At the PBEsol level, vacancy-ordered double perovskite PtCs2I6 (111) (13.0 Å film) shows a specific surface energy of 0.07 J m⁻². According to PBEsol, S substituting for I (S_{I}) in ScBaO2I (space group C2/c) (1 in 6) (remark: doubtful) has a largest atomic spin magnetic moment of 0.711 μB. At the PBE level, Ni6Pt (100) (space group C2/m) (5.0 Å film) shows a density of states within about 0.2 eV of the Fermi energy of 1.724 states/eV per atom, a DOS spin polarization near EF of -77.51 % and a largest atomic spin magnetic moment of 0.768 μB. At the PET-OMAD-S (machine-learned potential) level, hcp Re (11-20) (space group P63/mmc) (6.9 Å film) shows a specific surface energy of 3.51 J m⁻². According to r²SCAN+D4, a sheet of InBi2Sb3Te9 (space group Cm) (1 layer) (remark: doubtful) has an ionization energy of 5.29 eV. At the PBEsol level, a sheet of BiSb3Te2Se4 (remark: doubtful) shows an ionization energy of 5.43 eV. According to PBE, B substituting for C (B_{C}) in AlTi3C2 (space group P63/mmc) (25% B) has an a of 3.096 Å, a unit-cell parameter c of 18.88 Å, a mean dopant-site bond length (CN = 6) of 2.209 Å and a volume change per atom of 2.223 %. In experiments on AlAs (F-43m), the volume is 22.67 Å³/atom (diffraction). At the MACE-MPA-0 (machine-learned potential) level, cubic AlAs shows an atomic volume of 23.4 Å^3/atom. According to PET-OMat-S (machine-learned potential), the (11-20) surface of Si2CGe (space group R3m) (3.6 Å film) has a specific surface energy of 0.81 J m⁻². According to PBE, ST12 Ge (001) (3.6 Å film, hydrogen-capped) has a calculated minimum direct energy gap of 2.740 eV. At the HSE06@PBE level, Zn2MgO3 (010) (space group Imm2) (14.5 Å film) shows an ionization energy of 7.60 eV. According to HSE06@PBE, Ge2Si (11-20) (space group P3m1) (7.9 Å film, hydrogen-capped) has an electron affinity (EA) of 3.07 eV.